DFT-r2SCAN gives NbRu₅CoAl₅ (space group I4̄m2, #119) (under 12 GPa) a volume of 12.8 Å3/atom.
Stillinger-Weber (force field) predicts that Cd₇HgS₆Se₂ (space group P3m1, #156) has a lowest zone-centre optic mode frequency (negative when imaginary) of 28.70 cm-1.
WC gives Ni₄B (space group R3̄m, #166) a total magnetic moment per atom of 0.13 μB/atom.
DFT-PBEsol gives SrNiF4 (space group Cmcm) a calculated energy gap of 0.62 eV.
HISS+SOC gives Ta₄IrCu₃ (space group Pmmm, #47) a density of states within about 0.2 eV of the Fermi energy of 0.603 states/eV per atom.
HLE17 gives Cu2GeS3 (space group Imm2) (+4.5% biaxial strain in the (100) plane) (remark: doubtful: the gap is so narrow that the bands may be crossed or inverted) a calculated smallest direct gap of 0.193 eV. Experimentally, unstrained Cu2GeS3 (Cc) has a band gap of 1.59 eV (exciton photoluminescence).
DFT-HSE06 gives Ti₂Pt₂InSb (space group I4̄2d, #122) a volume of 19.5 Å3/atom.
TASK gives Rb₂Li₂ZrSe₄ (space group C222, #21) (in the Rb₂Li₂ZrTe₄ lattice) a calculated smallest direct gap of 3.762 eV.
DFT-HSE06 gives InGaAlN₃ (space group Pmm2, #25) (Pmm2 configuration, 60% heteroatomic pairs) a calculated energy gap of 2.32 eV.
EAM (force field) predicts that Ni₃Ag (space group Pm3̄m, #221) (remark: without LO-TO splitting) has a highest-frequency Γ mode without LO–TO splitting of 255 cm-1.
revTPSS gives LiZrRhPb (space group F-43m) a me* of 2.37 m₀.
DFT-r2SCAN predicts that Sr₂RuSe₄ (space group I4/mmm, #139) has a volumetric mass density of 5.328 g/cm³, an avg. NN distance rNN of 2.658 Å, a cell parameter a of 4.776 Å, a unit-cell edge length c of 16.18 Å and an avg. 1NN shell distance (Se site) of 2.479 Å.
r²SCAN+D3(BJ) predicts that PoBiBr (space group P3m1, #156) has a bulk modulus of 24 GPa.
DFT-r2SCAN predicts that BaAl₂ZrO₆ (space group P4/mmm, #123) (under 5 GPa) has a volume of 10.2 Å3/atom.
DFT-r2SCAN predicts that LiSc₄Ir₂ (space group R3̄m, #166) has an enthalpy of formation of -0.75 eV/atom.
DFT-r2SCAN predicts that Sc₃FeO₆ (space group R3̄, #148) (remark: not the ground state) has a volume of 11.5 Å3/atom.
evGW0@r²SCAN gives tetradymite (Bi₂Te₂S) a calculated energy gap of 0.72 eV. Experimentally, it has a band gap of 0.22 eV (polycrystal, from the Seebeck coefficient against temperature).
DFT-r2SCAN predicts that Cu₂HfZr₂S₈ (space group C2/m, #12) has a density of states within about 0.4 eV of the Fermi energy of 0.370 states/eV per atom.
DFT-PBEsol predicts that copper cadmium tin selenide (Cu₂CdSnSe₄) (space group Aem2, #39) has an enthalpy of formation of -0.28 eV/atom.
LAK gives GaPbBi₂ (space group Fm3̄m, #225) an enthalpy of formation of 0.28 eV/atom.
DFT-r2SCAN predicts that LaY2Lu3O9 (space group Cm) has a calculated smallest direct gap of 4.364 eV.
r²SCAN+rVV10 predicts that bismuth disulfide (BiS₂) (space group C2/m, #12) (in the SbS₂ lattice) has a calculated smallest direct gap of 0.510 eV.
DFT (LDA) predicts that HfTiIr₂Co₂Ga₂ (space group P4̄m2, #115) (remark: doubtful: it relaxed to a cell whose proportions differ from the given one's by over 8%) has a calculated energy gap of 0.00 eV.
DFT (LDA) gives Sr2HfTiO6 (space group P4/mmm) (at 10 GPa) a volume of 11.9 Å3/atom.